First-principles data

| Compound | Space group | System | Functional | Remark | Result | observed |
|---|---|---|---|---|---|---|
| Pt | Fm-3m | - | r²SCAN | - | bulk modulus 275 GPa | bulk modulus = 278.3 GPa (fcc) |
| alpha-K₂CO₃ | P6₃/mmc | +1.5% uniaxial strain along [0001] | PBE | - | energy relative to the unstrained cell 0.094 meV/atom; uniaxial stress, positive in tension 0.282 GPa | - |
| Al₂GaN₃ | P3m1 | +3% uniaxial strain along [0001] | r2SCAN+D3(BJ) | - | computed smallest direct gap 3.359 eV | Al2GaN3 (alloy, P63mc): band gap = 4.87 eV (film, optical transmittance and reflectance) |
| breithauptite (NiSb) | P63/mmc | +1.5% biaxial strain in the (0001) plane, other dimensions held | PET-OMat-S (machine-learned potential) | - | energy relative to the unstrained cell 5.688 meV/atom; mean in-plane stress, positive in tension 3.346 GPa | - |
| MgPbLi₂P₂O₈ | P3̄ | +0.8% uniaxial strain along [11-20] | PBE | doubtful | hole mass (harmonic mean over directions) 4.310 m_e | - |
| VHfO₄ | P4̄m2 | - | PBE | - | largest spin moment on one atom 1.195 μB | - |
| AlCrTi₄N₂ | P6̄m2 | +1% uniaxial strain along [0001] | MACE-MPA-0 (machine-learned potential) | - | energy relative to the unstrained cell 0.989 meV/atom; uniaxial stress, positive in tension 2.451 GPa | - |
| CuAg₂Br₃ | P3̄m1 | - | PET-MAD-S 1.6 (machine-learned potential) | - | volume 22.4 Å³/atom | - |
| Y₂O₂Te | I4/mmm | - | r²SCAN | - | volume 19.1 Å³/atom | - |
| ZnBe₃O₄ | Amm2 | - | RPBE | - | mean electron mass 0.46 m_e | - |
| ZnSiSb₂ | P3m1 | - | PBEsol | - | energy of formation 0.14 eV/atom | - |
| TiGeSi₂O₈ | Immm | +2% biaxial strain in the (100) plane, other dimensions held | PBEsol | - | computed band gap 1.60 eV | - |